{"formula": "cubic Y2O3", "sg": "Ia-3", "measured": "volume 15.07 Å³/atom (298 K, diffraction)", "xc": "DFT (PBEsol)", "atomic volume [A^3/atom]": 14.7}
{"formula": "V5CN4", "sg": "R-3m, No. 166", "case": "at 9 GPa", "xc": "DFT (PBEsol)", "DOS within ~0.2 eV of EF [states/eV per atom]": 0.700}
{"formula": "TaC", "sg": "P-62m, No. 189", "measured": "TaC (Fm-3m): formation enthalpy -35 kcal/mol, or -0.759 eV/atom (298 K)", "xc": "DFT (PBEsol)", "remark": "doubtful: it includes the strain energy of another functional's geometry", "formation energy per atom [eV atom⁻¹]": -0.20}
{"formula": "ZrTi3NbN5", "sg": "I4mm, No. 107", "case": "(001) in-plane biaxial strain of +1.5%", "xc": "r2SCAN meta-GGA", "atomic volume [A^3/atom]": 10.6}
{"formula": "BaAu2O4", "sg": "I4_1/a, No. 88", "xc": "rSCAN", "remark": "doubtful", "hole eff. mass (directional harmonic avg.) [m0]": 1.970}
{"formula": "MgZnSn2O6", "sg": "R3, No. 146", "xc": "DFT (PBEsol)", "elastic-constant Debye temperature TD [K]": 475.4}
{"formula": "LiVAs2O7", "sg": "P2_1, No. 4", "xc": "PBE+U", "unit-cell parameter a [angstrom]": 5.092, "lattice constant b [angstrom]": 8.447, "c [angstrom]": 7.443, "β angle of the conventional unit cell [degrees]": 109.2}
{"formula": "NbMoCN", "sg": "P3m1, No. 156", "xc": "MACE-MPA-0 (machine-learned potential)", "G_Hill [GPa]": 127.7, "E_VRH [GPa]": 339.4, "stiffness matrix element C11 [GPa]": 486.8, "stiffness matrix element C12 [GPa]": 229.5, "stiffness matrix element C13 [GPa]": 242.7, "stiffness matrix element C33 [GPa]": 582.6}
{"formula": "A15 Nb3Pt", "sg": "Pm-3n, No. 223", "case": "(111) in-plane biaxial strain of +3%", "measured": "unstrained Nb3Pt (Pm-3n): volume 17.13 Å³/atom (diffraction)", "xc": "r2SCAN meta-GGA", "atomic volume [A^3/atom]": 17.7}
{"formula": "GeSb2Se2Te2", "case": "two-dimensional (2D) nanosheet", "xc": "DFT (PBE)", "remark": "doubtful", "electron affinity χ [eV]": 5.40}
{"formula": "Zn6S3Se2Te", "sg": "P3m1", "xc": "HSE03", "theoretical bandgap [eV]": 0.93}
{"formula": "Sr3ReH7", "sg": "P6_3/mmc, No. 194", "case": "uniaxial strain ∥ [0001]: -1.5%", "xc": "HSE06@PBE", "theoretical bandgap [eV]": 1.79}
{"formula": "cubic perovskite CsCaF3", "sg": "Pm-3m, No. 221", "xc": "DFT (PBEsol)", "remark": "doubtful", "atomic volume [A^3/atom]": 18.2}
{"formula": "Cd6STe5", "sg": "Cm", "xc": "PET-OMat-S (machine-learned potential)", "G_Hill [GPa]": 13.37, "E_VRH [GPa]": 35.77}
{"formula": "ordered NbS1.25Se0.75", "sg": "P3m1, No. 156", "case": "(0001) in-plane biaxial strain of +3%, no out-of-plane cell relaxation", "xc": "r2SCAN meta-GGA", "remark": "doubtful", "DOS within ~0.4 eV of EF [states/eV per atom]": 0.698}
{"formula": "MnTe", "sg": "P6_3/mmc, No. 194", "case": "applied [0001]–[1-100] shear of +1.5%", "xc": "DFT (PBEsol)", "mean nearest-neighbour distance [angstrom]": 2.765, "shortest bond length from Mn to its first coordination sphere [angstrom]": 2.762}
{"formula": "CdHgPCl", "sg": "Pmm2", "case": "+2.4% biaxial strain in the (010) plane, other dimensions held", "xc": "PBEsol+D3", "remark": "doubtful", "hole eff. mass (directional harmonic avg.) [m0]": 0.500}
{"formula": "TiTaSi4", "sg": "Amm2, No. 38", "xc": "DFT-LDA", "DOS within ~0.2 eV of EF [states/eV per atom]": 0.416}
{"formula": "Ba3Cd2Sb4", "sg": "C2/m, No. 12", "case": "uniaxial strain ∥ [010]: -1%", "xc": "PET-OMat-S (machine-learned potential)", "strain energy [meV/atom]": 0.391, "longitudinal stress in uniaxial tension (+) or compression (−) [GPa]": -0.332}
{"formula": "WCuAl10", "sg": "R-3", "xc": "revTPSS", "DOS within ~0.4 eV of EF [states/eV per atom]": 0.480}
{"formula": "La4Se3", "sg": "R-3m, No. 166", "xc": "DFT (PBEsol)", "DOS within ~0.2 eV of EF [states/eV per atom]": 0.954}
{"formula": "Zn4Hg2SeSTe4", "sg": "C2", "xc": "HSE06 hybrid DFT", "theoretical lowest direct bandgap [eV]": 1.060}
{"formula": "Ge3C", "sg": "P3m1, No. 156", "xc": "DFT-LDA", "DOS within ~0.2 eV of EF [states/eV per atom]": 0.151}
{"formula": "WMoS3Se", "sg": "Cm, No. 8", "case": "(100) in-plane biaxial strain of -3%", "xc": "PBE+D3(BJ)", "unit-cell parameter a [angstrom]": 25.36, "lattice constant b [angstrom]": 3.087, "c [angstrom]": 5.347, "calculated density [g/cc]": 7.386, "mean nearest-neighbour distance [angstrom]": 2.406, "shortest bond length from W to its first coordination sphere [angstrom]": 2.379}